DFT (PBE) gives Ni2CaAs2 [I4/mmm] a unit-cell parameter a of 4.102 angstrom, a lattice parameter c of 10.01 angstrom, a mass density of 6.060 g/cc, a mean distance to the closest neighbouring atom of 2.531 angstrom and a separation of the closest pair of atoms of 2.367 angstrom. When it is measured, a = 4.053, c = 9.9 Å.
PBE+D3(BJ) predicts that a sheet of tetradymite (Bi2Te2S) [R-3m] (1 layer) has a theoretical lowest direct bandgap of 1.250 eV. Measurements on bulk Bi2Te2S (R-3m) find a band gap of 0.22 eV (polycrystal, from the Seebeck coefficient against temperature).
r2SCAN+D3(BJ) predicts that the gold(1 1 1) surface [Fm-3m] (11.8 Å slab) has an electron work function of 5.22 eV. Measurements on the (111) surface of Au (Fm-3m) find a work function of 5.33 eV (single crystal, (111) face, recommended from several methods).
DFT (PBE) predicts that LiO4Cl [Cmcm] (remark: doubtful) has a volume of 12.9 A^3/atom. In the lab, LiO4Cl (Pnma) shows a volume of 11.91 Å³/atom (173 K, diffraction).